Simulation summary

At the PBEsol level, Sc6SiGeC2 (Fm-3m) (+1.6% biaxial strain in the (001) plane) shows an atomic volume of 17 Å³ per atom.

At the PBEsol level, NbFeNiIn (Imm2, No. 44) shows an atomic volume of 14 Å³ per atom.

According to vdW-DF3-opt2, Sc2ZrN2 (R-3m, No. 166) has an atomic volume of 14 Å³ per atom.

At the Hartree-Fock level, HgZn4Se2Te3 (R3m, No. 160) ([11-20] axis strained uniaxially by -1.2%) shows an atomic volume of 30 Å³ per atom.

According to MACE-MPA-0 (machine-learned potential), Y3Ag4InO8 (R-3m) has an atomic volume of 17 Å³ per atom.

At the PBEsol level, CoPtCu10 (C2/m, No. 12) shows an atomic volume of 12 Å³ per atom.

At the PBEsol level, PdAg5 (Cmmm, No. 65) (under biaxial strain of +2.4% in the (100) plane) shows an atomic volume of 16 Å³ per atom.

At the HISS level, Au4SnSiBi4 (Pm, No. 6) shows an atomic volume of 26 Å³ per atom.

At the r2SCAN level, SrAuSF (P4/nmm, No. 129) shows an atomic volume of 19 Å³ per atom.

According to PET-OMAD-S+D3(BJ) (machine-learned potential), B4PAsSb2 (R3m, No. 160) ([11-20] axis strained uniaxially by +1%) has an atomic volume of 15 Å³ per atom.

At the PBEsol level, Co2HfGa (P4/mmm) (-1.5% biaxial strain in the (001) plane) shows an atomic volume of 13 Å³ per atom.

According to SCAN, lithium zinc nitride (LiZnN) (F-43m, No. 216) has an atomic volume of 10 Å³ per atom. In the lab, it shows a volume of 9.67 Å³/atom (diffraction).

According to PET-OMat-S (machine-learned potential), triniobium aluminide (Nb3Al) (P4/mmm, No. 123) has an atomic volume of 18 Å³ per atom.

At the PBEsol level, magnesium oxide (MgO) shows an atomic volume of 9 Å³ per atom. Experiment gives it a volume of 9.35 Å³/atom (300 K, diffraction).

According to PBEsol, Sr2Ga3Ge (Pmm2, No. 25) has an atomic volume of 25 Å³ per atom.

At the HSE06 level, LiRhSe2 (R-3m, No. 166) shows an atomic volume of 18 Å³ per atom.

According to r²SCAN+SOC, CaZn2Si2 (I4/mmm) has an atomic volume of 18 Å³ per atom.

According to PBEsol, MgCd2Zn4O7 (Cm, No. 8) (under biaxial strain of +0.5% in the (001) plane) has an atomic volume of 11 Å³ per atom.

According to PET-OMAD-S+D3(BJ) (machine-learned potential), In3GaP3As (Pm) (-2.25% biaxial strain in the (001) plane) has an atomic volume of 23 Å³ per atom.

According to LDA, NbW (Fd-3m, No. 227) has an atomic volume of 16 Å³ per atom.

According to SevenNet-0 (machine-learned potential), CoNiGeSi (Pmc2_1, No. 26) has an atomic volume of 13 Å³ per atom.

According to PBEsol, Ti6InSn (P-6m2) has an atomic volume of 17 Å³ per atom.

According to PET-OMat-S+D3(BJ) (machine-learned potential), ZrS2 (P63mc) (+1% uniaxial strain along [11-20]) has an atomic volume of 22 Å³ per atom.

According to r2SCAN, VNb (Fd-3m) has an atomic volume of 16 Å³ per atom.